DFT results

Compound  Space group  Case  Functional  Remark  Result  measured
RhIn2  Fddd  -  N12  -  density of states N(E) averaged over approximately EF ± 0.4 eV 0.509 states/eV per atom  -
Ru2Ir9Co  P4/mmm  +2.4% biaxial strain in the (001) plane  LDA (VWN)  -  density of states N(E) averaged over approximately EF ± 0.4 eV 1.070 states/eV per atom; spin polarization near the Fermi level 0.03 %  -
Zr2TiV6Mn3  Immm  +1% uniaxial strain along [001], other dimensions held  r²SCAN+rVV10  -  density of states N(E) averaged over approximately EF ± 0.4 eV 1.008 states/eV per atom  -
TiRuSi  Pnma  -  HSE06  doubtful: the average over energy may be far from the value at the Fermi level itself, and can even change the other way  density of states N(E) averaged over approximately EF ± 0.4 eV 0.192 states/eV per atom  -
UAu2  Cmmm  -  r²SCAN-L  doubtful: the cells may be in different spin or electronic states, so their differences needn't come from the stated change  density of states N(E) averaged over approximately EF ± 0.4 eV 1.072 states/eV per atom; maximum local spin moment 2.675 μB  UAu2 (P6/mmm): ordered moment = 1 μB (for U, 2 K, magnetometry and neutron diffraction)
hexagonal HfCo6Ge6  P6/mmm, no. 191  ε_biax = +0.8% in the (10-10) plane  PBEsol  -  density of states N(E) averaged over approximately EF ± 0.4 eV 0.717 states/eV per atom; elastic strain energy 2.127 meV/atom; average in-plane stress (tensile positive) 3.302 GPa  -
tetragonal Sc6Ru4FeCo  P4/mmm, no. 123  +3% strain applied along the [100] axis  AM05  -  density of states N(E) averaged over approximately EF ± 0.4 eV 0.915 states/eV per atom; spin polarization near the Fermi level -20.95 %; maximum local spin moment 1.739 μB  -
Hf4Se7Te  P3m1  -1.5% biaxial strain in the (0001) plane  TASK  -  density of states N(E) averaged over approximately EF ± 0.4 eV 0.118 states/eV per atom  -
triclinic TaMo4Se10  P1, no. 1  at 4.5 gigapascals  GFN1-xTB (tight binding)  -  density of states N(E) averaged over approximately EF ± 0.4 eV 0.592 states/eV per atom  -
brownmillerite Sr2Fe2O5  Pbcm, no. 57  -0.8% strain applied along the [010] axis  r²SCAN+rVV10  -  density of states N(E) averaged over approximately EF ± 0.4 eV 0.175 states/eV per atom; spin polarization near the Fermi level -62.57 %; maximum local spin moment 3.806 μB  unstrained Sr2Fe2O5 (Pnma): ordered moment = 4.5 μB (for Fe, 77 K)
Hf3ZrSb2As2  P-3m1  P-3m1 order with 20% unlike pairs  HSE06  -  density of states N(E) averaged over approximately EF ± 0.4 eV 0.222 states/eV per atom  -
tetragonal Ru4FeAl3  P4/mmm, no. 123  -  r²SCAN  -  density of states N(E) averaged over approximately EF ± 0.4 eV 0.622 states/eV per atom; maximum local spin moment 2.820 μB  -
tetragonal WCr2PtC  P4/mmm, no. 123  ε_biax = -0.5% in the (001) plane  PBEsol+SOC  -  density of states N(E) averaged over approximately EF ± 0.4 eV 0.920 states/eV per atom; maximum local spin moment 1.159 μB; maximum magnitude of the site-projected orbital moment 0.006 μB  -
tetragonal FeRh2Al  P4/mmm, no. 123  uud state  PBEsol  -  density of states N(E) averaged over approximately EF ± 0.4 eV 0.856 states/eV per atom; spin polarization near the Fermi level -24.89 %; maximum local spin moment 3.181 μB; energy difference E − E(ferromagnetic start) 90.50 meV per Fe atom  -
hexagonal Ba5Zn6  P-6m2, no. 187  -  HSE06  -  density of states N(E) averaged over approximately EF ± 0.4 eV 0.744 states/eV per atom; Hill-averaged shear modulus GH 10.04 GPa; Young's modulus E in the Hill approximation 26.04 GPa; elastic stiffness constant C11 33.28 GPa; elastic stiffness constant C12 17.37 GPa; elastic stiffness constant C13 13.14 GPa  -
trigonal Sn2Re2Se5Te3  P3m1, no. 156  -  optB86b-vdW  doubtful: the average over energy may be far from the value at the Fermi level itself, and can even change the other way  density of states N(E) averaged over approximately EF ± 0.4 eV 0.580 states/eV per atom  -
orthorhombic HfTi2VO8  C222, no. 21  ε_biax = +1.6% in the (100) plane  PBEsol  -  density of states N(E) averaged over approximately EF ± 0.4 eV 0.328 states/eV per atom; spin polarization near the Fermi level 86.91 %; maximum local spin moment 0.885 μB; elastic strain energy 3.513 meV/atom; average in-plane stress (tensile positive) 3.168 GPa  -
orthorhombic Hf2TiO5  Cmc21, no. 36  -  PBEsol  -  density of states N(E) averaged over approximately EF ± 0.4 eV 0.385 states/eV per atom; spin polarization near the Fermi level 40.96 %; maximum local spin moment 1.109 μB  -
Ti3N2O  C2/m  -  r²SCAN+D3(BJ)-ATM  -  density of states N(E) averaged over approximately EF ± 0.4 eV 0.427 states/eV per atom  -
trigonal SrIrRhO6  P-31c, no. 163  -  LDA  -  density of states N(E) averaged over approximately EF ± 0.4 eV 0.734 states/eV per atom; spin polarization near the Fermi level 6.74 %; maximum local spin moment 0.564 μB  -
triclinic C12H8Br2AuN4  P-1, no. 2  at 7.5 gigapascals  PBEsol+D3  doubtful: the average over energy may be far from the value at the Fermi level itself, and can even change the other way  density of states N(E) averaged over approximately EF ± 0.4 eV 0.103 states/eV per atom  -
triclinic MgAgZn2Se4  P1, no. 1  -  r²SCAN  -  density of states N(E) averaged over approximately EF ± 0.4 eV 0.419 states/eV per atom; energy relative to the I-42m ordering -8.262 meV/atom  -
In3Al3PSb5  Pmm2  on the lattice of In3Ga3PSb5  LDA  -  density of states N(E) averaged over approximately EF ± 0.4 eV 0.396 states/eV per atom  -
Hf2V2SiGe  Cmcm  -  MS1  -  density of states N(E) averaged over approximately EF ± 0.4 eV 0.536 states/eV per atom  -